{"formula": "SnGeSi4", "sg": "P3m1", "xc": "r²SCAN", "E_f [eV atom⁻¹]": 0.11}
{"formula": "ordered MoS0.25Se1.75", "sg": "P3m1", "xc": "LDA", "remark": "doubtful: it includes the strain energy of another functional's geometry", "E_f [eV atom⁻¹]": -0.48}
{"formula": "Pb3Sn2S5", "sg": "Immm", "xc": "r²SCAN", "E_f [eV atom⁻¹]": -0.57}
{"formula": "La6Tl3In", "sg": "Pmm2", "xc": "r²SCAN", "E_f [eV atom⁻¹]": -0.48}
{"formula": "NaLi5O6", "sg": "Cm", "xc": "r²SCAN+D3(BJ)", "remark": "doubtful: it includes the strain energy of another functional's geometry", "E_f [eV atom⁻¹]": -1.48}
{"formula": "ordered Ag2ZrSe1.5S1.5", "sg": "Cm", "xc": "PET-OMat-S+D3(BJ) (machine-learned potential)", "E_f [eV atom⁻¹]": -0.75}
{"formula": "ordered HgSe0.8Te0.2", "sg": "R3m", "xc": "TM", "remark": "doubtful: it includes the strain energy of another functional's geometry", "E_f [eV atom⁻¹]": -0.10}
{"formula": "Y2Se3", "sg": "Fddd", "xc": "HSE06", "E_f [eV atom⁻¹]": -2.17}
{"formula": "InCuSb2", "sg": "Cmmm", "xc": "r²SCAN", "E_f [eV atom⁻¹]": 0.09}
{"formula": "LaRhGe", "sg": "P-6m2", "xc": "PET-OMat-S (machine-learned potential)", "E_f [eV atom⁻¹]": -0.85}
{"formula": "Pb3MgSe4", "sg": "P4/mmm", "xc": "PBEsol", "E_f [eV atom⁻¹]": -0.67}
{"formula": "lithium niobate-type MgTiO3", "xc": "HSE06", "remark": "doubtful: it includes the strain energy of another functional's geometry", "E_f [eV atom⁻¹]": -3.12, "expt.": "MgTiO3 (R-3): formation enthalpy = -1570 kJ/mol, or -3.26 eV/atom (298 K, Kubaschewski's thermochemical tables)"}